Calculated properties

* SnMg4SiO8 in P3m1: rigid-ion Morse (force field) C11 108.0 GPa, C12 92.37 GPa, C13 61.84 GPa, C33 263.4 GPa, C44 20.96 GPa
* Zn2SSe in P3m1, -1.5% biaxial strain in the (0001) plane: DFT (PBE) average volume per atom 21.4 Å3/atom
* Sn2GeSiO8 in Cmm2, uniaxial strain ε = -4.5% along [001]: DFT (PBEsol) elastic strain energy 29.31 meV per atom, uniaxial stress σ (positive in tension) -20.60 GPa
* Zn3SO2 in Cmc2_1, +1% isotropic strain within the (001) plane: DFT (PBE) mh* (harmonic average over directions) 0.432 mₑ, elastic strain energy 1.533 meV per atom, mean in-plane stress (negative in compression) 1.754 GPa
* ScLuO3 in P3m1, +2.4% biaxial strain in the (0001) plane: HSE06 hybrid DFT theoretical energy band gap 5.35 eV
* SnZn2GeO6 in R3, -4.5% equibiaxial strain in (0001), other strain components zero: HSE06@PBE theoretical energy band gap 3.71 eV
* titanium monoarsenide in P6_3/mmc, -2% isotropic strain within the (0001) plane: PET-OMat-S (machine-learned potential) elastic strain energy 7.124 meV per atom, mean in-plane stress (negative in compression) -3.258 GPa
* Zn3MgO4 in P3m1, uniaxial strain ε = +3% along [0001]: rigid-ion Morse (force field) elastic strain energy 3.199 meV per atom, uniaxial stress σ (positive in tension) 3.162 GPa
* AgCsO in I4/mmm, starting from the I4/m structure: PW91 (remark: doubtful: it includes the strain energy of another functional's geometry) ΔHf -0.85 eV per atom
* Cu2Mn2AsPb in P4mm: SevenNet-l3i5 (machine-learned potential) C44 16.93 GPa
* Rh6CrB3 in Cm: DFT (PBE) average volume per atom 11.6 Å3/atom
* Bi2S3, sheet, +1% biaxial strain in its plane: SCAN conduction band minimum below the vacuum level 4.57 eV
* Cd2SeTe in P-4m2: PET-MAD-S 1.6+D3(BJ) (machine-learned potential) Voigt–Reuss–Hill shear modulus 13.48 GPa, Young's modulus E in the Hill approximation 36.69 GPa, relative energy E_rel (reference: P3m1 structure) -8.21 meV per atom, νH 0.360, isotropic aggregate VP 3.293 km s⁻¹, transverse wave speed cT in a polycrystalline solid 1.538 km s⁻¹
* Re2LuSiC in Cmcm: SevenNet-l3i5 (machine-learned potential) wavenumber of the lowest-lying optical phonon at the Brillouin zone centre (negative if imaginary) 41.59 cm⁻¹
* tungsten monophosphide in F-43m: MACE-MPA-0 (machine-learned potential) average volume per atom 19.7 Å3/atom; vs measured: WP (Pnma): volume = 14.39 Å³/atom (diffraction)
* GaAuScEr in F-43m: r2SCAN meta-GGA mean density of states in a window of roughly ±0.2 eV centred on EF 1.127 states/eV per atom, mean Fermi speed 2.232 10⁵ m/s, spin polarization around the Fermi energy -59.51 %, maximum site-projected spin moment 2.807 μB